DFT results

1. Al5 Ni1 (I4/mcm): GGA-PBEsol D(E) averaged from about 0.4 eV below to about 0.4 eV above E$_{F}$ 0.289 states/eV per atom
2. barium titanate (001) surface (C2/c), 8.9 Å film: HISS calculated minimum direct band gap 5.855 eV; vs measured: bulk BaTiO3 (tetragonal, P4mm): smallest direct gap 3.05 eV (single crystal, 298 K, from k^2 extrapolation, optical absorption edge)
3. Au3 Pt1 (110) surface (P4/mmm), 8.1 Å film: r2SCAN+rVV10 (remark: doubtful: it includes the strain energy of another functional's geometry) surface energy 1.58 J/m²
4. lutetium oxybromide (R$\bar{3}$m), free-standing 2D crystal, 2 layers: DFT-LDA conduction band minimum below the vacuum level 3.69 eV
5. MgLaY (I4mm): r2SCAN meta-GGA atomic volume 31.8 Å3/atom
6. MgTa2O6 (P42/mnm): HISS calculated widest DOS gap near the Fermi level E$_{F}$ 5.236 eV, calculated E$_{LUMO}$ − E$_{HOMO}$ 5.236 eV; vs measured: optical gap 4.28 eV (at an unstated temperature, from the absorption edge in transmission, on a single crystal)
7. Sb1 Zr1 (010) surface (Cmcm), 15.6 Å film: HSE06 hybrid DFT (remark: doubtful: it includes the strain energy of another functional's geometry) surface energy 0.98 J/m²
8. 9R-BaRuO3 (R-3m), Rb substituting for Ba (site 2 of 2), 1 in 6: r2SCAN+SOC (remark: doubtful: it includes the strain energy of another functional's geometry) substitutional energy 3.20 eV
9. AlZrTaO6 (P42nm): r2SCAN meta-GGA directional harmonic mean hole mass ⟨1/m$_{h}$*⟩⁻¹ 1.955 m₀
10. Al4 Ir1 Ni1 Ru2 (R$\bar{3}$m), neutral point defect v$_\text{Al}$ (14-fold site), 32-atom cell, from the pure elements: r2SCAN meta-GGA defect formation energy 4.03 eV
11. MgSnF6 (R-3), (11-20) surface, 10.6 Å film: HSE12 IP 11.66 eV
12. Cu2 Mo3 Ru10 W1 (Imm2): HSE06 hybrid DFT D(E) averaged from about 0.4 eV below to about 0.4 eV above E$_{F}$ 0.555 states/eV per atom, formation energy referenced to the Amm2 phases of W$_{2}$Ru$_{5}$Cu and Mo$_{2}$Ru$_{5}$Cu 0.085 meV per atom
13. Ba1 Bi1 Li1 (100) surface (P4/nmm), 7.5 Å film: GGA-PBEsol calculated bandgap energy 0.74 eV
14. Al1 Ga1 Zn2 Zr2, (11$\bar{2}$0) surface slab, about 8 Å thick, with Sn for the outermost Al: r2SCAN meta-GGA electron work function 4.59 eV
15. Ag1 Au1 S2 (010) surface (C2/m), 7.2 Å film: HSE06 hybrid DFT (remark: doubtful: it includes the strain energy of another functional's geometry) surface energy 1.06 J/m²
16. Mg1 O4 Ru1 (001) surface (P2/c), 7.6 Å film: HSE03 (remark: doubtful: it includes the strain energy of another functional's geometry) surface energy 0.60 J/m²
17. CaRu2O6 (P-31m), (11-20) surface, 5.2 Å film: GGA-PBEsol conduction band minimum below the vacuum level 4.42 eV
18. Sn1 Ti2 (P6$_{3}$/mmc), point defect Zr$_\text{Ti}$ (14-fold site), 1 in 24: PET-OMat-S (machine-learned potential) substitutional energy -0.25 eV
19. roquesite (copper indium sulfide): PET-OMat-S (machine-learned potential) c$_{44}$ 36.30 GPa, Poisson's ratio (Hill) 0.330, longitudinal sound velocity v$_{l}$ (polycrystalline) 4.586 km/s, polycrystalline shear wave velocity 2.311 km/s, θ$_{D}$^el 276.5 K; vs measured: Debye temperature 273 K (calorimetric, low-temperature heat capacity)
20. Pb2 Se1 Te1 (11$\bar{2}$0) surface (R3m), 6.5 Å film: SOGGA conduction band minimum below the vacuum level 3.59 eV
21. As1 Ga6 N1 P4 (R3): GGA-PBEsol CBM effective mass 0.07 m₀
22. Cu4 Ga6 La1 (P$\bar{6}$m2), neutral point defect v$_\text{Cu}$ (9-fold site), 33-atom cell, from the pure elements: optB88-vdW (remark: doubtful: it includes the strain energy of another functional's geometry) defect formation energy -0.04 eV
23. MgScAg10 (Imm2): SevenNet-l3i5 (machine-learned potential) atomic volume 18.4 Å3/atom
24. Co1 Fe3 Ta2, (10$\bar{1}$0) surface slab, about 12 Å thick (on the ordered crystal's own axes), with Mn for the outermost Fe: GGA-PBEsol magnetization M 0.70 Bohr magnetons per atom